* TiTe (P6̄m2): HISS volume per atom 20.4 Å³/atom [lab value: TiTe (P63/mmc): volume 20.34 Å³/atom (diffraction)]
* MnSe₂ (P3̄m1), spin spiral, turn angle 120°: rev-vdW-DF2 theoretical VBM–CBM gap 0.00 eV